Computed values

When NiCO3 (R-3c) is measured, a = 4.598, c = 14.723 Å (calcite type, 299 K, X-ray diffraction) and the density is 4.3886 g/cm³ (calcite type, 299 K, X-ray). At the DFT (PBE) level, gaspéite (nickel carbonate) (remark: not the ground state) shows a lattice constant a of 4.635 Å, a lattice constant c of 14.86 Å, a density of 4.277 g/cm³ and a mean distance to the nearest neighbour of 1.454 Å. According to DFT (PBEsol), ordered Sn$_{0.5}$Ge$_{0.25}$Si$_{0.25}$O$_2$ (Cmmm) ((010) biaxial strain, ε$_∥$ = -1.5%, ε$_⊥$ = 0) has a mean distance to the nearest neighbour of 1.840 Å, a shortest distance from O to its first shell of neighbours of 1.757 Å and a longest distance from O to its first shell of neighbours of 2.075 Å. According to PBE+D3(BJ), TiSnS$_4$ (P$\bar{3}$m1) (biaxially strained by -1.2% in the (0001) plane) has an energy relative to the unstrained cell of 3.305 meV/atom and a mean in-plane stress, positive in tension of -2.075 GPa. According to DFT (PBEsol), TiHf2NbO8 (Pmmm) (-1.2% biaxial strain in the (100) plane) (remark: doubtful) has a density of states within about 0.4 eV of the Fermi level of 0.295 states/eV per atom and a spin polarisation near the Fermi level of 27.35 %. According to r2SCAN meta-GGA, a free-standing 2D crystal of chromium germanium telluride (biaxially strained in plane by -2.4%) has a magnetic moment of 0.60 μB/atom. According to PET-OMAD-S (machine-learned potential), zinc-blende gallium bismuthide (F$\bar{4}$3m) (+1% [110] uniaxial strain) has a volume of 31.8 Å³/atom. According to PET-MAD-S 1.6 (machine-learned potential), ordered Hg$_{0.5}$Zn$_{0.5}$Se (P6$_3$mc) has a bulk modulus of 52 GPa. According to DFT (PBEsol), Cu$_2$OSe (P$\bar{6}$m2) has a calculated band gap of 0.00 eV. When BaTiO3 (Pm-3m) is measured, the band gap is 3.41 eV (thermal gap from high-temperature equilibrium conductivity (above 600 C), conductivity minimum vs PO2). According to HSE06 hybrid DFT, cubic barium titanate (optimization started from an orthorhombic Pmmm cell) has a calculated smallest direct gap of 3.227 eV. At the GLLB-SC level, GaAl2InO6 (R3) (+2.25% shear strain between [1-100] and [0001]) shows a calculated smallest direct gap of 5.830 eV. At the SevenNet-0 (machine-learned potential) level, TiTaW$_2$ (P4/mmm) shows a lowest optical phonon at the zone centre (negative if imaginary) of 49.05 cm⁻¹. According to HSEsol, Mg6SiSnGe (Imm2) (remark: doubtful: the step to a band edge, which was taken from another method's bands, may not hold here) has a calculated band gap of 0.49 eV. According to LAK, manganese ditelluride (Pa$\bar{3}$) (remark: doubtful) has a volume of 30.6 Å³/atom. At the DFT (PBEsol) level, ferric oxide (R$\bar{3}$c) ((0001) biaxial strain, ε$_∥$ = +3%, ε$_⊥$ = 0) (remark: doubtful: the average over energy may be far from the value at the Fermi level itself, and can even change the other way) shows a density of states within about 0.2 eV of the Fermi level of 0.887 states/eV per atom. At the PBE0 level, ordered Sc$_{0.25}$Al$_{0.75}$N (Cm) shows a calculated smallest direct gap of 5.793 eV. Experimentally, InP (F-43m) has a volume of 25.27 Å³/atom (diffraction). According to DFT-LDA, indium phosphide has a volume of 24.8 Å³/atom. Experimentally, unstrained ZrS2 (P-3m1) has an electronic permittivity of 9.23 (in the basal plane, infrared reflectivity). At the PBE+D3(BJ) level, zirconium disulfide (P$\bar{3}$m1) ((0001) biaxial strain, ε$_∥$ = -1.5%, ε$_⊥$ = 0) shows a lowest optical phonon at the zone centre (negative if imaginary) of 159.2 cm⁻¹ and a mean electronic relative permittivity of 10.89. According to r2SCAN meta-GGA, NbPbS$_2$ (P6$_3$/mmc) (remark: doubtful) has a density of states within about 0.2 eV of the Fermi level of 0.357 states/eV per atom. According to GFN1-xTB (tight binding), anatase TiO2 (I41/amd) (+3% biaxial strain in the (100) plane, other dimensions held) has an energy relative to the unstrained cell of 13.29 meV/atom and a mean in-plane stress, positive in tension of 6.334 GPa. In the lab, Cu3Sn (Pmmn) shows a = 4.32, b = 5.49, c = 4.74 Å (diffraction, on the paper's own axes). In the lab, unstrained Cu3Sn (orthorhombic Cu3Ti type, Pmmn) shows a density of 8.9 g/cm³. According to DFT (PBE), Cu$_3$Sn (Pmmn) (biaxially strained by -1.6% in the (001) plane) has a lattice constant a of 4.276 Å, a lattice constant b of 5.410 Å, a lattice constant c of 5.016 Å, a density of 8.853 g/cm³, a mean distance to the nearest neighbour of 2.640 Å and a shortest distance from Cu to its first shell of neighbours of 2.613 Å. According to PET-OMat-S (machine-learned potential), Na$_6$SiWO$_8$ (P2) (remark: without LO-TO splitting) has a highest zone-center phonon of 822 cm-1. At the PET-MAD-S 1.6 (machine-learned potential) level, ordered Ta$_{0.5}$Nb$_{0.5}$N (Pmm2) (remark: without LO-TO splitting) shows a highest zone-center phonon of 647 cm-1. At the DFT-LDA level, ordered NaMnAs$_{0.5}$Sb$_{0.5}$ (P4mm) (biaxially strained by -1.5% in the (001) plane) shows a magnetic moment of 0.00 μB/atom. At the TPSS level, Ir3Ge7-type molybdenum antimonide (+1% [111] uniaxial strain) shows a calculated band gap of 0.00 eV. At the SevenNet-0 (machine-learned potential) level, ordered Hf$_{0.75}$Zr$_{0.25}$S$_2$ (P$\bar{4}$m2) (remark: without LO-TO splitting) shows a highest zone-center phonon of 329 cm-1. According to HSE06 hybrid DFT, Cs$_3$CuO (P6$_3$/mmc) (+1% [1$\bar{1}$00] uniaxial strain) has a calculated band gap of 2.41 eV. At the MACE-MPA-0 (machine-learned potential) level, SnSiO4 (Cmmm) (+3% biaxial strain in the (010) plane, other dimensions held) shows an energy relative to the unstrained cell of 36.56 meV/atom and a mean in-plane stress, positive in tension of 17.63 GPa. At the PET-MAD-S 1.6 (machine-learned potential) level, HfTa2Nb4N7 (Cm) shows a lowest optical phonon at the zone centre (negative if imaginary) of 88.32 cm⁻¹. When ZnS (F-43m) is measured, the band gap is 3.8 eV (zincblende, direct). According to GW (G₀W₀@PBE), cubic zinc sulfide has a calculated band gap of 3.40 eV. According to DFT (PBE), GaH$_2$F (P4/mmm) has a volume of 11.8 Å³/atom. According to DFT (PBE), In3As2Sb (Cm) has a volume of 31.9 Å³/atom. At the DFT (PBEsol) level, SnPbGe$_2$ (Pmm2) shows a density of 8.153 g/cm³, a mean distance to the nearest neighbour of 2.843 Å, a lattice constant a of 5.451 Å, a lattice constant b of 5.581 Å, a lattice constant c of 3.154 Å and a mean distance from the Pb site to its 6 nearest neighbours of 3.059 Å.